Calculated properties

r2SCAN run on TiPd3In2 in P4/mmm, #123 finished: bulk modulus = 142 GPa
r2SCAN run on Mg2TiIn4 in I4/mmm finished: bulk modulus = 62 GPa
r2SCAN run on Cu5AgZn6 in Cmmm, #65 finished: bulk modulus = 128 GPa
r2SCAN run on Cu2CdSiSeS3 in Cm finished: bulk modulus = 78 GPa
r2SCAN run on KMnO4 in Pnma, #62 finished: bulk modulus = 21 GPa
r2SCAN run on NdCu2Ge2 in I4/mmm, #139 finished: bulk modulus = 107 GPa
r2SCAN+U run on Co3(SeO3)3·H2O in P-1, #2 finished: bulk modulus = 41 GPa
r2SCAN run on ScMgPdAu in F-43m finished: bulk modulus = 109 GPa
r2SCAN run on V4Ga3Al2 in C2/m, #12 finished: bulk modulus = 113 GPa
r2SCAN run on NdZnIn in P63/mmc, #194 finished: bulk modulus = 65 GPa
r2SCAN run on Y3Zn4Al2 in C2/m, #12 finished: bulk modulus = 76 GPa
r2SCAN run on La3Mg2Al in P4/mmm, #123 finished: bulk modulus = 37 GPa
r2SCAN run on Mg4TiTa3N8 in R-3m finished: bulk modulus = 229 GPa
r2SCAN run on AuTiS2 in R-3m finished: bulk modulus = 91 GPa
r2SCAN run on Ag3PO4 in Pmn21, #31 finished: bulk modulus = 67 GPa
r2SCAN run on Pd4Pt2In in C2/m finished: bulk modulus = 194 GPa
r2SCAN run on Ba2Mg6In3 in P-62m, #189 finished: bulk modulus = 32 GPa
r2SCAN run on YAuSi in P63/mmc finished: bulk modulus = 107 GPa
r2SCAN run on Ba2PtZn3 in Fmmm, #69 finished: bulk modulus = 40 GPa
r2SCAN run on Ti3SnO in Pm-3m, #221 finished: bulk modulus = 136 GPa
r2SCAN run on ScZr2Cu3 in P4/mmm, #123 finished: bulk modulus = 113 GPa
r2SCAN run on Rb3NaV2O7 in C2/m, #12 finished: bulk modulus = 35 GPa
r2SCAN+rVV10 run on Sr2La4Bi3N2 in I4/mmm, #139 finished: bulk modulus = 56 GPa
r2SCAN+U run on CaMoO3 in P21/c, #14 finished: bulk modulus = 179 GPa
r2SCAN run on Zr6CrTe2 in P-62m, #189 finished: bulk modulus = 107 GPa
r2SCAN run on Sr2AuZn in Amm2 finished: bulk modulus = 33 GPa
r2SCAN run on La3Ni7Al2 in R-3m, #166 finished: bulk modulus = 109 GPa
r2SCAN run on V6IrGa in Pm-3, #200 finished: bulk modulus = 219 GPa
r2SCAN run on Mg3PtIn in Pmmn, #59 finished: bulk modulus = 66 GPa
r2SCAN+U run on K6Fe2O5 in Cm finished: bulk modulus = 35 GPa
r2SCAN run on rhombohedral B4C finished: bulk modulus = 234 GPa [measured: bulk modulus 243 GPa (rhombohedral boron carbide, single crystal, single-crystal synchrotron XRD in diamond anvil cell to 74 GPa)]
r2SCAN run on Tb3FeAlS7 in P63 finished: bulk modulus = 68 GPa